DFT results

[DFT-PBE] SrNi3As (space group #129): unit-cell parameter a = 5.781 angstrom, lattice parameter c = 4.974 angstrom
[GFN1-xTB (tight binding)] Nb2S5 (space group #139): bulk modulus B_0 = 53 GPa
[DFT-PBE] Cs4HfSnCl12 (space group R-3m) (remark: doubtful: it includes the strain energy of another functional's geometry): ΔH_f = -1.81 eV atom⁻¹
[DFT (LDA)] CrCl3, two-dimensional structure, fixed CrBr3 cell: total magnetic moment per atom = 0.75 Bohr magnetons per atom
[PET-MAD-S 1.6 (machine-learned potential)] cubic Cs3AlF6, ε_[110] = +1%, uniaxial: volume = 19.8 Å³ per atom [measured: unstrained Cs3AlF6 (Fm-3m): volume 20.26 Å³/atom (diffraction)]
[PBE+U] Fe2MoO4 (space group #74): volume = 11.9 Å³ per atom
[hybrid DFT (HSE06)] KLiO (space group F-43m): theoretical bandgap energy = 3.65 eV
[DFT-PBE] GaAlP2 (space group P3m1): lowest optical phonon frequency at Γ (imaginary shown as negative) = 66.96 cm⁻¹
[DFT-PBE] Sr2ZrRuO6 (space group #87), ε_[001] = -1%, uniaxial: electronic density of states near the Fermi level (within about 0.2 eV) = 0.270 states/eV per atom, degree of spin polarisation around E_F = -98.39 %, maximum local spin moment = 1.408 μ_B, E(ε) − E(0) = 1.220 meV per atom, longitudinal stress in uniaxial tension (+) or compression (−) = -2.924 GPa
[DFT-PBE] InB3P4 (space group P-43m) (remark: without LO-TO splitting): ω_max(Γ) = 636 cm⁻¹
[rigid-ion Morse (force field)] cubic BaTiO3, biaxial ε_∥ = -3%, (001) plane (remark: without LO-TO splitting): ω_max(Γ) = 687 cm⁻¹ [measured: unstrained BaTiO3 (P4mm): highest zone-centre phonon 515 cm⁻¹ (single crystal, Raman)]
[SevenNet-l3i5+D3(BJ) (machine-learned potential)] Sn4S7Se (space group #6): ΔH_f = -0.51 eV atom⁻¹
[DFT-PBE] CaGeCO (space group #160): theoretical bandgap energy = 0.00 eV
[SCAN] PtNiGe2 (space group #11), +1% biaxial (001) strain at constant perpendicular cell length: electronic density of states near the Fermi level (within about 0.2 eV) = 0.342 states/eV per atom
[DFT-PBEsol] tetragonal perovskite SrSnO3: theoretical bandgap energy = 1.82 eV [measured: SrSnO3 (Pnma): optical gap 3.88 eV (298 K, direct allowed transition, undoped, UV-visible absorption)]
[DFT-PBE] CaCl2 (space group #225) (remark: without LO-TO splitting): ω_max(Γ) = 187 cm⁻¹
[PBE+D3(BJ)] Mo3ReS8 (space group #44): unit-cell parameter a = 3.133 angstrom, b lattice parameter = 24.10 angstrom, lattice parameter c = 5.452 angstrom, density = 5.893 g cm⁻³, mean distance to the closest neighbouring atom = 2.392 angstrom, shortest Re–X distance (X in the first shell) = 2.371 angstrom
[rev-vdW-DF2] Mo2Se3Te (space group #156), biaxial ε_∥ = +1.6%, (0001) plane: unit-cell parameter a = 3.414 angstrom, lattice parameter c = 13.17 angstrom, density = 6.949 g cm⁻³, mean distance to the closest neighbouring atom = 2.587 angstrom, shortest Mo–X distance (X in the first shell) = 2.553 angstrom, longest Mo bond length in the first coordination shell = 2.721 angstrom
[HSE06@PBE] KNaH2O2 (space group Pm): theoretical bandgap energy = 4.67 eV
[DFT (LDA)] antifluorite K2O (space group Fm-3m), +0.8% uniaxial strain along [111] (remark: without LO-TO splitting): ω_max(Γ) = 240 cm⁻¹
[DFT (LDA)] CuAl2-type CrSb2 (space group I4/mcm), spins ferromagnetic (remark: doubtful: it includes the strain energy of another functional's geometry): ΔH_f = 0.19 eV atom⁻¹
[PET-OMAD-S (machine-learned potential)] CdZnTe2 (space group P3m1), -1.5% biaxial strain in the (0001) plane: lowest optical phonon frequency at Γ (imaginary shown as negative) = 33.37 cm⁻¹
[DFT-PBE] Sn3GeO8 (space group #65): longest Sn bond length in the first coordination shell = 2.103 angstrom
[PBEsol+D3] Zn2SSe (space group #156), biaxial ε_∥ = +2.25%, (0001) plane: hole effective mass (harmonic mean over directions) = 0.340 m_e
[DFT (r2SCAN)] Au2PdInSn4 (space group P2/m): volume = 23.7 Å³ per atom
[DFT-PBEsol] HfZr2TiS8 (space group #160): volume = 17.8 Å³ per atom
[PET-OMat-S (machine-learned potential)] Mo2N (space group #141), biaxial ε_∥ = -1%, (110) plane: E(ε) − E(0) = 3.370 meV per atom, average in-plane stress (tensile positive) = -4.503 GPa
[PET-OMat-S (machine-learned potential)] Sn4GeSi3 (space group #25), biaxial ε_∥ = +2.4%, (010) plane: volume = 29.4 Å³ per atom
[DFT (r2SCAN)] In5BP6 (space group Cm): volume = 22.8 Å³ per atom
[DFT-PBEsol] nitratine (NaNO3) (space group R-3c), +0.5% uniaxial strain along [11-20] (remark: doubtful): hole effective mass (harmonic mean over directions) = 6.811 m_e
[DFT-PBE] TaNb3Se8 (space group P2/m), +1.5% biaxial strain in the (100) plane, other dimensions held: electronic density of states near the Fermi level (within about 0.4 eV) = 0.648 states/eV per atom
[hybrid DFT (HSE06)] MgCd3O4 (space group #8): theoretical E_g^dir = 1.662 eV